Y3In4N7 in C2/m | PET-OMat-S (machine-learned potential) | bulk modulus: 151 GPa
Ruddlesden-Popper Sr2MnO4 | DFT (LDA) (remark: doubtful) | electron effective mass: 0.40 electron masses
NaLaZr2O6 in Pmma, under biaxial strain of +3.6% in the (010) plane, other dimensions fixed | DFT-PBE (remark: doubtful) | electron effective mass: 0.81 electron masses
HfScB2 in Pmc2_1 | PET-MAD-S 1.6 (machine-learned potential) | shear modulus (Hill average): 100.8 GPa | Young's modulus (Hill average): 230.9 GPa | Poisson's ratio (Hill average): 0.145 | longitudinal speed of sound in a polycrystal: 5.598 km/s | transverse speed of sound in a polycrystal: 3.606 km/s | elastic Debye temperature: 499.6 K
SnSSe in Cm, -2% biaxial strain in the (001) plane | DFT (LDA) | hole mass (harmonic mean over directions): 0.407 m_e
Nb3Mo3CoAg in R3 | DFT-r2SCAN (remark: doubtful: it includes the strain energy of another functional's geometry) | formation energy: 0.18 eV per atom
TiSiO4 in P2, +0.75% uniaxial strain along [010] | AM05 | calculated smallest direct gap: 3.977 eV
famatinite Cu3SbS4 in I-42m, biaxially strained by +0.75% in the (001) plane | DFT-r2SCAN (remark: doubtful) | density of states within about 0.2 eV of the Fermi level: 0.142 states/eV per atom
ZrTiO4 in Pmma, -1.5% [010] uniaxial strain | DFT-PBEsol | longest distance from Zr to its first shell of neighbours: 2.198 Å | mean transverse strain: 0.573 %
β-GaSe in P6_3/mmc, biaxially strained by -2.25% in the (0001) plane | PET-MAD-S 1.6+D3(BJ) (machine-learned potential) | energy relative to the unstrained cell: 10.04 meV/atom | mean in-plane stress, positive in tension: -3.075 GPa
RhPd in R-3m, +0.75% biaxial strain in the (0001) plane | DFT-PBEsol | lattice constant a: 2.732 Å | lattice constant c: 26.34 Å | density: 12.25 g/cm³ | mean distance to the nearest neighbour: 2.668 Å | shortest distance from Pd to its first shell of neighbours: 2.716 Å | longest distance from Pd to its first shell of neighbours: 2.760 Å
AlB3N4 in Imm2 | PBE+D3(BJ) | formation energy: -0.83 eV per atom
BaSrHf2O6 in P4/mmm, under biaxial strain of +2% in the (001) plane, other dimensions fixed | DFT-PBE | mean distance to the nearest neighbour: 2.273 Å | shortest distance from Ba to its first shell of neighbours: 3.004 Å | longest distance from Ba to its first shell of neighbours: 3.008 Å
Nb2Zr3O10 in R-3m, at a pressure of 2 GPa | DFT-PBEsol | lattice constant a: 3.549 Å | lattice constant c: 43.17 Å | density: 6.553 g/cm³ | mean distance to the nearest neighbour: 2.148 Å | mean distance from the Nb site to its 8 nearest neighbours: 2.143 Å
InGaPAs in P3m1, -3% [0001] uniaxial strain | PET-OMat-S (machine-learned potential) | energy relative to the unstrained cell: 8.261 meV/atom | uniaxial stress, positive in tension: -3.544 GPa
Ga4Se3S in P3m1 | PET-MAD-S 1.6+D3(BJ) (machine-learned potential) | volume: 23.6 Å³ per atom
Bi2Se3, 2D sheet | DFT-r2SCAN (remark: doubtful: it includes the strain energy of another functional's geometry) | formation energy: -0.42 eV per atom
RuRhNi2Al4 in R-3m | DFT-PBE | volume: 12.9 Å³ per atom
Mo4Se5S3 in Cm, +1% [010] uniaxial strain | rev-vdW-DF2 | hole mass (harmonic mean over directions): 0.892 m_e | energy relative to the unstrained cell: 0.977 meV/atom | uniaxial stress, positive in tension: 1.688 GPa
NiCu in P-6m2 | DFT-PBEsol | density: 9.362 g/cm³ | mean distance to the nearest neighbour: 2.469 Å | lattice constant a: 2.469 Å | lattice constant c: 4.106 Å | mean distance from the Ni site to its 12 nearest neighbours: 2.484 Å
tetragonal PbTiO3, +3% [110] uniaxial strain | DFT-PBE | volume: 14.0 Å³ per atom; vs experimental value: unstrained PbTiO3 (P4mm): volume 12.66 Å³/atom (90 K, diffraction)
MgTiO3 in C2/m | DFT-r2SCAN | hole mass (harmonic mean over directions): 2.494 m_e
Sr3IrFeO6 in R-3c | DFT-r2SCAN | magnetic moment: 0.00 μB per atom
Mg2InSbO2 in I4/mmm, at a pressure of 4 GPa | DFT-r2SCAN | density of states within about 0.2 eV of the Fermi level: 0.159 states/eV per atom
GeSnO3 in Amm2 | r2SCANh | calculated band gap: 2.20 eV
KInS2 in R-3m, biaxially strained by +1.5% in the (0001) plane | TASK | hole mass (harmonic mean over directions): 0.798 m_e
NiMn in Amm2, at a pressure of 10 GPa | rev-vdW-DF2 | calculated band gap: 0.00 eV; vs experimental value: NiMn (L1_0, P4/mmm) at ambient pressure: band gap 0 eV (a metal, no gap)
In2GaSe4 in P3m1, keeping the In2GaS4 lattice | r2SCAN+D3(BJ) | density of states within about 0.2 eV of the Fermi level: 0.446 states/eV per atom
CdI2-type HfSe2, uniaxially strained by +1.6% along [11-20], zero transverse strain | rSCAN | calculated smallest direct gap: 1.579 eV; vs experimental value: unstrained HfSe2 (1T, P-3m1): smallest direct gap 2.02 eV (reflectivity)
Mg3Cd3Sb4 in P-42m, at 6 GPa | PBE+D4 | volume: 26.3 Å³ per atom
CsFeBr4 in P4/mmm | DFT (LDA) | largest spin moment on one atom: 3.437 μB
AgCuGa2Se4 in I-4 | DFT-PBEsol | formation energy: -0.43 eV per atom